We ran AM05 on a neutral Cu-on-Mo antisite (next to 8 Al and 2 Cu) in Mo₂CuNiAl₈ (P4/mmm, #123) (24-atom supercell) and found that its density of states within about 0.4 eV of the Fermi level is 0.351 states/eV per atom.

We ran DFT-PBE on the RbMo₃Te₃(0001) surface (P6₃/m, #176) (6.9 Å thin film) and found that its theoretical band gap is 0.00 eV.

We ran DFT-PBE on the monoclinic cobalt monogermanide(110) surface (C2/m, #12) (3.6 Å thin film) and found that its surface energy is 1.40 J/m2.

We ran DFT-PBEsol on the ordered In₀.₇₅Ga₀.₂₅N(11-20) surface (R3m, #160) (6.9 Å thin film) and found that its electron affinity is 4.65 eV.

As measured, TiO2 (rutile, P42/mnm) has an electron affinity of 3.9 eV (approximate). When a (100)-oriented surface of titanium dioxide(B) (C2/m, #12) (17.5 Å thin film) is calculated with DFT-PBEsol, the electron affinity is 4.73 eV.

When the AlB₃N₃P(010) surface (Cm, #8) (7.0 Å thin film) is calculated with DFT-PBEsol, the ionization potential is 5.07 eV.

We ran PBE+D3(BJ) on a 2D sheet of BiSbTe₃ (R3m, #160) (layer count 3) and found that its mean distance to the nearest neighbour is 3.059 Å, its height between the outermost atoms is 27.66 Å and its mean spacing of the layers is 10.10 Å.

When MnSO4 (Cmcm) is measured, the ordered moment is 4.8 μB (for Mn, 4.2 K, neutron powder diffraction). When α-manganese sulfate is calculated with DFT-PBEsol, the largest spin moment on one atom is 4.446 μB.